Computed values

With MACE-MPA-0 (machine-learned potential), we obtain for B1 zirconium mononitride a Hill shear modulus of 127.1 GPa, an aggregate Young's modulus Y (VRH) of 326.0 GPa, a second-order elastic constant C11 of 482.8 GPa, a second-order elastic constant C12 of 133.6 GPa and a second-order elastic constant C44 of 102.5 GPa. As measured, ZrN (Fm-3m) has a shear modulus of 153 GPa (rock salt, average shear modulus), a Young's modulus of 392 GPa (polycrystal, sound velocity), a C11 of 471 GPa (rock salt), a C12 of 88 GPa (295 K, neutron scattering) and a C44 of 138 GPa (rock salt).
With PET-OMat-S+D3(BJ) (machine-learned potential), we obtain for CsInP2S6 [Imm2] a Hill shear modulus of 8.35 GPa, an aggregate Young's modulus Y (VRH) of 20.59 GPa, a Poisson's ratio ν_H in the Hill approximation of 0.232, a longitudinal acoustic velocity (polycrystalline average) of 2.764 km/s, a shear sound speed (polycrystalline) of 1.632 km/s and an elastic Debye temperature θ_D of 180.4 K.
With MACE-MPA-0 (machine-learned potential), we obtain for Ba2ScBiO6 [P4/mmm] a Hill shear modulus of 66.68 GPa and an aggregate Young's modulus Y (VRH) of 165.5 GPa.
With SevenNet-l3i5 (machine-learned potential), we obtain for F2In2Mg3O5 [I4/mmm] a Hill shear modulus of 24.29 GPa, an aggregate Young's modulus Y (VRH) of 68.35 GPa, a second-order elastic constant C11 of 178.4 GPa, a second-order elastic constant C12 of 129.8 GPa, a second-order elastic constant C13 of 81.80 GPa and a second-order elastic constant C33 of 165.7 GPa.
With PET-MAD-S 1.6 (machine-learned potential), we obtain for Al (aluminum) a Hill shear modulus of 31.52 GPa, an aggregate Young's modulus Y (VRH) of 83.97 GPa, a Poisson's ratio ν_H in the Hill approximation of 0.332, a longitudinal acoustic velocity (polycrystalline average) of 6.675 km/s, a shear sound speed (polycrystalline) of 3.348 km/s and an elastic Debye temperature θ_D of 444.3 K. Experimentally, it has a shear modulus of 27 GPa (291 K), a Young's modulus of 72 GPa (pure, soft), a Poisson's ratio of 0.33 (fcc), a longitudinal speed of sound of 6.35 km/s (commercial-purity 2S-O), a transverse speed of sound of 3.13 km/s (polycrystal, commercial purity foil, ultrasonic velocity) and a Debye temperature of 428 K (low-temperature value).
With MACE-MPA-0 (machine-learned potential), we obtain for GdSSe [P4/nmm] a Hill shear modulus of 36.44 GPa, an aggregate Young's modulus Y (VRH) of 95.04 GPa, a second-order elastic constant C11 of 136.3 GPa, a second-order elastic constant C12 of 67.77 GPa, a second-order elastic constant C13 of 44.61 GPa and a second-order elastic constant C33 of 142.4 GPa.
With PET-OMAD-S (machine-learned potential), we obtain for Ag6TlZn [P4/mmm] a Hill shear modulus of 21.88 GPa, an aggregate Young's modulus Y (VRH) of 60.83 GPa, a second-order elastic constant C11 of 110.3 GPa, a second-order elastic constant C12 of 83.72 GPa, a second-order elastic constant C13 of 85.01 GPa and a second-order elastic constant C33 of 102.1 GPa.
With SevenNet-0 (machine-learned potential), we obtain for VCo2NiSi2 [Pmc21] a Hill shear modulus of 51.91 GPa, an aggregate Young's modulus Y (VRH) of 142.7 GPa, a Poisson's ratio ν_H in the Hill approximation of 0.374, a longitudinal acoustic velocity (polycrystalline average) of 6.192 km/s, a shear sound speed (polycrystalline) of 2.776 km/s and an elastic Debye temperature θ_D of 411.2 K.
Calculations on CaCu3Os4O12 [Im-3] with MACE-MPA-0 (machine-learned potential) yield a Hill shear modulus of 54.23 GPa, an aggregate Young's modulus Y (VRH) of 150.2 GPa, a second-order elastic constant C11 of 352.7 GPa, a second-order elastic constant C12 of 151.2 GPa, a second-order elastic constant C44 of 34.88 GPa and a Poisson's ratio ν_H in the Hill approximation of 0.385.
With PET-OMat-S (machine-learned potential), we obtain for Cu2PbSe4Zr [Pm] a Hill shear modulus of 24.58 GPa, an aggregate Young's modulus Y (VRH) of 64.84 GPa, a Poisson's ratio ν_H in the Hill approximation of 0.319, a longitudinal acoustic velocity (polycrystalline average) of 3.736 km/s, a shear sound speed (polycrystalline) of 1.926 km/s and an elastic Debye temperature θ_D of 225.0 K.
Calculations on Ge2N8Si3Zr [C2] with PBEsol yield a Hill shear modulus of 88.38 GPa, an aggregate Young's modulus Y (VRH) of 229.0 GPa, a Poisson's ratio ν_H in the Hill approximation of 0.296, a longitudinal acoustic velocity (polycrystalline average) of 8.065 km/s and a shear sound speed (polycrystalline) of 4.344 km/s.
Calculations on AsP4TaO10 [Pc] with MACE-MPA-0 (machine-learned potential) yield a Hill shear modulus of 17.84 GPa and an aggregate Young's modulus Y (VRH) of 46.76 GPa.